Calculated properties

We ran MS0 on A15 IrV3 (Pm-3n) (shear strain of +2.25% between the [001] and [110] directions) and found that its calculated electronic band gap is 0.0 eV. In experiments on unstrained IrV3 (A15, Pm-3n), the band gap is 0 eV (a metal, no gap). We ran r2SCAN+D3(BJ) on Zr2SnAsTe2 (P-4m2) and found that its calculated electronic band gap is 0.0 eV. When MgZn3Se2Te2 (Amm2) is calculated with HSE06, the calculated electronic band gap is 2.0 eV. When Pd2Au2Sn (I4/mmm) (on the lattice of Pd2Au2Al) is calculated with HSE06, the calculated electronic band gap is 0.0 eV. We ran CAM-B3LYP on ordered CdS0.25Se0.5Te0.25 (P3m1) and found that its calculated electronic band gap is 3.3 eV. We ran rMS-RPBEl on Cs3Au2Br (P4/mmm) and found that its calculated electronic band gap is 2.2 eV. We ran HSEsol on Zr2Ir3Cd2 (R-3m) and found that its calculated electronic band gap is 0.0 eV. When SnSi4Ge2C3 (Cm) is calculated with vdW-DF3-opt1, the calculated electronic band gap is 0.0 eV. We ran r2SCAN on Cs3RbPd2Se4 (C2) and found that its calculated electronic band gap is 1.1 eV. We ran r2SCAN on CdPb2S2Se (P-3m1) (under an applied pressure of 3 GPa) and found that its calculated electronic band gap is 0.8 eV. We ran r2SCAN on Se2SnSr (P4/mmm) and found that its calculated electronic band gap is 0.2 eV. When ordered NaIn0.5Ga0.5S2 (I-4) is calculated with HISS, the calculated electronic band gap is 3.9 eV. When ordered SrCaCdAsSb0.5P0.5 (Cm) is calculated with vdW-DF-cx, the calculated electronic band gap is 0.7 eV. We ran HSE06 on ordered CdSe0.4Te0.6 (I-4m2) and found that its calculated electronic band gap is 1.4 eV. In the lab, CdSe0.4Te0.6 (alloy) shows a band gap of 1.32 eV (minimum of gap versus composition). We ran HSE06 on GaInN4ScY (Pm) and found that its calculated electronic band gap is 2.0 eV. We ran r2SCAN+SOC on ordered Hf0.5Zr1.5Au (P4mm) and found that its calculated electronic band gap is 0.0 eV. We ran DD-PBE0 on N2SiZn (P3m1) ([11-20] axis strained uniaxially by +0.75%) and found that its calculated electronic band gap is 2.1 eV. When PbSi2Sn (R3m) is calculated with HSE06, the calculated electronic band gap is 0.0 eV. We ran PBEsol on PbPtS3Se (C2/m) (in the SnPtS3Se lattice) and found that its calculated electronic band gap is 0.0 eV. When Cu2Pt3 (R-3m) (under an applied pressure of 8 GPa) is calculated with HISS, the calculated electronic band gap is 0.0 eV. When CrF6 (R-3) is calculated with HSE06, the calculated electronic band gap is 3.4 eV. When MgZn3Se3Te (P3m1) (+0.5% biaxial strain in the (11-20) plane) is calculated with TASK, the calculated electronic band gap is 1.9 eV. When ordered CsK0.5Rb0.5AgP (Pm) is calculated with HSE06, the calculated electronic band gap is 1.7 eV. When F4O2OsRb2 (C2/m) is calculated with HSE06, the calculated electronic band gap is 3.2 eV. When MgHg2SeTe2 (P3m1) is calculated with LDA, the calculated electronic band gap is 0.0 eV. We ran LDA on ilmenite-type SnTiO3 (R-3) and found that its calculated electronic band gap is 1.2 eV. Measurements on it find a band gap of 1.82 eV (powder, diffuse reflectance). When Au2CuSn (P4/mmm) is calculated with HSE06, the calculated electronic band gap is 0.0 eV. When CuSe3SrY (P21/m) is calculated with HSE06, the calculated electronic band gap is 1.5 eV. When ordered In0.5Sc0.25Ga0.25N (R3m) (in the Y2ScGaN4 lattice) is calculated with PBEsol, the calculated electronic band gap is 0.7 eV. When fluorite-type SrCl2 (Fm-3m) (-0.8% uniaxial strain along [110]) is calculated with GW (G0W0 from r2SCAN), the calculated electronic band gap is 7.9 eV. When unstrained SrCl2 (Fm-3m) is measured, the band gap is 7.5 eV (Cl K and L2). We ran DD-r2SCANH on CdPbS2 (R3m) and found that its calculated electronic band gap is 2.1 eV. We ran HSE06 on F6Li2MoNa (R-3) (+3% strain along [0001], no Poisson relaxation) and found that its calculated electronic band gap is 4.5 eV.